DFT results

formula; symmetry; system; measured; method; remark; theoretical energy gap [eV]
cubic silver metaantimonate; Fd-3m; r2SCAN-optimized structure; band gap 2.3 eV (powder, spectroscopic ellipsometry); LC-ωPBE; -; 7.6
cubic lutetium(III) oxide; Ia-3; -; band gap 5.5 eV; hybrid DFT (HSE06); -; 5.3
jeppeite (potassium hexatitanate); C2/m; r2SCAN-optimized structure; band gap 3.5 eV (powder); r2SCANh; -; 4.2
trigonal bismuth telluride iodide; P3m1; at the r2SCAN+rVV10 geometry; optical gap 0.46 eV (E parallel to c, possibly direct transition); r2SCANh; -; 1.9
tetragonal CsAuI3 perovskite; I4/mmm; -; band gap 1.31 eV; r2SCAN0; -; 2.0
monoclinic BaNd2Ti3O10; P21/m; -; -; hybrid DFT (HSE06); "it relaxed far from the starting structure; 4f levels left out"; 4.0
natalyite (NaVSi2O6); -; -; -; PBE0; -; 4.2
orthorhombic ferric oxychloride; Pmmn; structure optimized with r2SCAN+rVV10+U; band gap 1.9 eV; LC-ωPBE; -; 8.1
α-SnSe; Pnma; on the r2SCAN+rVV10 structure; band gap 0.94 eV (orthorhombic Pnma layered, powder, 300 K, diffuse reflectance); G₀W₀@r2SCAN, plus r2SCAN's shift by spin-orbit coupling; -; 1.2
cubic potassium tantalum oxide; Pm-3m; -; band gap 3.5 eV (perovskite); hybrid DFT (HSE06); -; 3.5
orthorhombic antimony sulfide bromide; Pnma; at the r2SCAN+rVV10 geometry; band gap 2.22 eV; QSGW with the vertex; -; 2.8
half-Heusler MnNiSb; F-43m; on the r2SCAN structure; band gap 0 eV (C1_b half-Heusler, metallic, no gap); mTASK; -; 0.0
sillenite bismuth silicon oxide; -; r2SCAN-optimized structure; band gap 3.25 eV (single crystal, spectroscopic ellipsometry); evGW0; -; 3.9
trigonal CsTa3O6(SeO3)2; P-3m1; -; -; HSE06+D3; -; 4.2
β-GeS2; P21/c; -; GeS2 (phase not stated): band gap 3.4 eV; r2SCANh; -; 3.4
TeCl4; C2/c; -; -; PBE0; it relaxed far from the starting structure; 4.9
monoclinic KSb; P21/c; at the r2SCAN+rVV10 geometry; band gap 0.9 eV; HSE06 with spin-orbit coupling; -; 1.2
monoclinic strontium monoaluminate; P21; r2SCAN-optimized structure; band gap 6.5 eV; PBE0; -; 6.7
Er2CdS4; Fd-3m; on the r2SCAN structure; band gap 1.8 eV (spinel); DD-RSH-CAM; 4f levels left out; 2.7
orthorhombic Cs2HgSn3Se8; P212121; -; band gap 1.96 eV (orthorhombic); B3LYP; it relaxed far from the starting structure; 2.5
antifluorite Li2Te; Fm-3m; -; -; r2SCAN0; -; 4.1
layered perovskite lanthanum dititanate; P21; r2SCAN-optimized structure; band gap 3.8 eV (monoclinic perovskite); hybrid DFT (HSE06); -; 4.5
cubic dimagnesium stannide; -; r2SCAN-optimized structure; band gap 0.32 eV (antifluorite); HSE06, changed by as much as spin-orbit coupling changes the semilocal one; -; 0.0
hexagonal phosphorus(V) oxide; R3c; -; P4O10 (amorphous): optical gap 8.6 eV (UV absorption edge); PBE0; -; 8.6
GdCd4O(BO3)3; Cm; -; -; rev-vdW-DF2; -; 2.0
tetragonal RuIn3; P42/mnm; r2SCAN-optimized structure; -; HSE06 with spin-orbit coupling; -; 0.6
tetragonal barium manganese arsenide; I4/mmm; r2SCAN-optimized structure; band gap 0.86 eV (single crystal, infrared transmission); G₀W₀@HSE06 with spin-orbit coupling; -; 1.0
B1 dysprosium monoarsenide; -; r2SCAN-optimized structure; -; LAK; 4f levels left out; 0.0
orthorhombic holmium ferrite; -; -; band gap 2.07 eV (orthorhombic GdFeO3-type perovskite, powder, 300 K, UV-Vis-NIR absorption); HSEsol; 4f levels left out; 3.5
orthorhombic Cs2Sb; Pnma; -; -; DFT (PBEsol); it relaxed far from the starting structure; 0.2
Be3Al2Si6O18; P6/mcc; -; band gap 8.9 eV (single crystal, 300 K, estimate from VUV reflection and luminescence excitation spectra); PBE0; -; 8.0
rhombohedral pentasilver orthoperiodate; R-3c; -; band gap 1.4 eV (optical); revPBE; -; 0.1